{"compound": "monoclinic TiS3", "space_group": "P21/m", "system": "free-standing 2D crystal, 1 layer", "method": "DFT (LDA)", "EA [eV]": 5.38}
{"compound": "Li2O", "space_group": "Fm-3m", "system": "(311) surface, 12.6 Å film", "method": "vdW-DF-cx", "EA [eV]": 1.37}
{"compound": "orthorhombic InGaAlP3", "space_group": "Imm2", "system": "(010)-oriented surface, 8.0 Å film", "method": "DFT-PBEsol", "EA [eV]": 4.18}
{"compound": "ScSbSeTe2", "system": "neutral Te-on-Se antisite in a sheet, 35-atom cell", "method": "DFT-PBEsol", "remark": "doubtful", "EA [eV]": 3.92}
{"compound": "rhombohedral Si2GeSn", "space_group": "R3m", "system": "(11-20)-oriented surface, 6.2 Å film, hydrogen-capped", "method": "DFT-PBEsol", "EA [eV]": 3.42}
{"compound": "monoclinic In3Ga2AlP6", "space_group": "C2", "system": "(100)-oriented surface, 6.0 Å film", "method": "DFT-r2SCAN", "EA [eV]": 4.66}
{"compound": "alpha-GeSe", "space_group": "Pnma", "system": "free-standing 2D crystal, 1 layer", "method": "DFT (LDA)", "EA [eV]": 3.69, "measured": "GeSe (Pnma): electron affinity = 4.27 eV (ionisation energy less the band gap)"}
{"compound": "tetragonal CdSiBi2", "space_group": "I-42d", "system": "(110)-oriented surface, 11.5 Å film", "method": "r2SCAN+D4", "EA [eV]": 4.14}